Simulation summary

Formula  Space group  System  experiment  Theory  Remark  Theoretical band gap [eV]
cubic Ag2O  -  -0.75% uniaxial deformation along [110]  unstrained Ag2O (Pn-3m): band gap = 1.2 eV (approximate value)  PBE  doubtful: so small a gap may close between the k-points  0.0
InGaO3  R-3  -  InGaO3 (β-Ga2O3 type, C2/m): band gap = 3.3 eV (approximate)  HSE06  -  3.1
Sn3SSe5  P3m1, no. 156  -  Sn3SSe5 (alloy, P-3m1): optical gap = 1.41 eV (300 K, piezoreflectance)  PBE+D3(BJ)  -  0.5
TaBGe2  R3m, no. 160  -  -  LDA  -  0.0
h-BN  P63/mmc  -0.5% biaxial strain in the (0001) plane  unstrained BN (hexagonal, P63/mmc): band gap = 6.4 eV (approximate)  LDA  -  3.5
LaNbO3  Pm-3m  -  -  PBEsol  -  0.0
AlSb  -  -  band gap = 1.6 eV  PBE0  -  2.4
ZnMg3S4  Pm-3m, no. 221  (001) biaxial strain, ε_∥ = -2.25%, ε_⊥ = 0  -  r2SCAN0  doubtful: the step to a band edge, which was taken from another method's bands, may not hold here  2.2